Computed values

B1 HLi; HSE06 hybrid DFT; computed band gap 3.97 eV
tetragonal Cd2GeP4Si [#82]; HSE06+D3; volume 21.0 Å³/atom
15R-SZn; r2SCAN+rVV10; shear modulus 35 GPa; Young's modulus 92 GPa; vs expt.: SZn (F-43m): shear modulus 31.5 GPa (295 K, Voigt-Reuss-Hill average of measured elastic constants); SZn (phase not stated): Young's modulus 74 GPa (standard grade)
rhombohedral B2MnNiO6 [#148], temperature: 300; r2SCAN+U (remark: without scattering by spins); lattice thermal conductivity in its best direction at 300 K by the Boltzmann equation in r2SCAN+U 26.51 W/(m K); mean lattice thermal conductivity with one isotope of each element at 300 K by the Boltzmann equation in r2SCAN+U 24.48 W/(m K); lattice thermal conductivity along a at 300 K by the Boltzmann equation in r2SCAN+U 26.51 W/(m K); lattice thermal conductivity along b at 300 K by the Boltzmann equation in r2SCAN+U 26.51 W/(m K); lattice thermal conductivity along c at 300 K by the Boltzmann equation in r2SCAN+U 18.73 W/(m K)